Simulation summary

We ran CHGNet 0.3.0 (machine-learned potential) on tantalum oxide (Ta$_{2}$O$_{5}$) (space group Cmmm) (-1% uniaxial strain along [010]) and found that its volume is 14 Å³ per atom. In experiments on unstrained Ta2O5 (Pmmm), the volume is 12.73 Å³/atom (diffraction). We ran PET-OMat-S (machine-learned potential) on intermetallic Fe$_{3}$CoPt$_{3}$Ni$_{5}$ (space group Pmm2) (+3% biaxial strain in the (001) plane) and found that its volume is 13 Å³ per atom. We ran MACE-MPA-0 (machine-learned potential) on Cd3SiS (space group P3m1) (remark: doubtful: it relaxed to a cell whose proportions differ from the given one's by over 8%) and found that its volume is 23 Å³ per atom. When 14H-CSi (+0.5% biaxial strain in the (10-10) plane) is calculated with CHGNet 0.3.0 (machine-learned potential), the volume is 11 Å³ per atom. In the lab, unstrained CSi (P3m1) shows a volume of 10.35 Å³/atom (diffraction). We ran rVV10 on NbS$_{3}$Se$_{2}$Ta$_{2}$Te$_{3}$W (space group P3m1) and found that its volume is 23 Å³ per atom. We ran PET-MAD-S 1.6 (machine-learned potential) on gallium niobium nitride (Ga$_{3}$Nb$_{3}$N$_{8}$) (space group Pm) (+1% biaxial strain in the (100) plane) and found that its volume is 14 Å³ per atom. We ran PBEsol on cadmium titanium tin oxide (Cd$_{2}$TiSnO$_{6}$) (space group R3) (+1% biaxial strain in the (0001) plane) and found that its volume is 13 Å³ per atom. When BGa$_{2}$InN$_{4}$ (space group Cm) (at 5 GPa) is calculated with PBEsol, the volume is 11 Å³ per atom.